Q: What does r²SCANh give for scheelite-type F4GdLi?
A: The calculated least direct gap is 9.00 eV.

In experiments on CaMgSi (Pnma), the band gap is 0.26 eV (photoemission).
Q: What does PBE0 give for CaMgSi [Pnma]?
A: The calculated least direct gap is 0.90 eV.

Q: What does r²SCANh give for the cesium copper iodide CsCu2I3 [Cmcm, No. 63]?
A: The calculated least direct gap is 3.11 eV.

When KCu3S2 (C2/m) is measured, the band gap is 1.46 eV (powder, UV-vis absorption).
Task: estimate the HSE06+D3 result for the potassium copper sulfide KCu3S2 [C2/m, No. 12].
Answer: calculated least direct gap 1.73 eV